IGZO (space group #160), -1.5% uniaxial strain along [11-20], other dimensions held
functional: optB88-vdW
calculated direct band gap: 1.256 eV
experimental value: unstrained InGaZnO4 (R-3m): band gap = 3.27 eV (powder, optical gap)

ordered Ge1.5Si1.5N4 (space group #146), -1.2% biaxial strain in the (0001) plane
functional: HSE06@PBE
calculated direct band gap: 4.714 eV

indium monotelluride (space group #160), +2.4% biaxial strain in the (0001) plane, other dimensions held
functional: HSE06@PBE
remark: doubtful: the gap is so narrow that the bands may be crossed or inverted
calculated direct band gap: 0.090 eV
experimental value: unstrained InTe (tetragonal TlSe-type, I4/mcm): band gap = 0.4 eV (77 K, scanning tunnelling spectroscopy)

Sn3SiO8 (space group C2/m)
functional: HSE06@PBE
calculated direct band gap: 3.210 eV

GeSi5N8 (space group I-4), +3% biaxial strain in the (001) plane, other dimensions held
functional: GGA-PBEsol
calculated direct band gap: 3.281 eV

sphalerite (zinc sulfide)
functional: GW (G0W0 from PBE)
calculated direct band gap: 3.343 eV
experimental value: band gap = 3.68 eV (zinc blende, direct, bulk)

ordered Ga0.25Al0.75N (space group #156), -0.5% biaxial strain in the (0001) plane
functional: PBE+D3(BJ)
calculated direct band gap: 3.529 eV
experimental value: Ga0.25Al0.75N (alloy, wurtzite, P63mc): band gap = 5.25 eV (film, 300 K, deep-UV photoluminescence)

Na2TaNbO6 (space group #146)
functional: GGA-PBEsol
calculated direct band gap: 2.743 eV

MgCd2STe2 (space group #44), +2% biaxial strain in the (100) plane
functional: PBE+D3(BJ)
calculated direct band gap: 0.644 eV

Cd5ZnS5Se (space group #3)
functional: HSE
calculated direct band gap: 2.176 eV

Be2Zn2S3Se (space group #156)
functional: HSE06+D3(BJ)
calculated direct band gap: 4.184 eV

trigonal selenium
functional: GGA-PBE
remark: doubtful: it relaxed to a cell whose proportions differ from the given one's by over 8%
calculated direct band gap: 1.200 eV
experimental value: smallest direct gap = 1.95 eV (at an unstated temperature)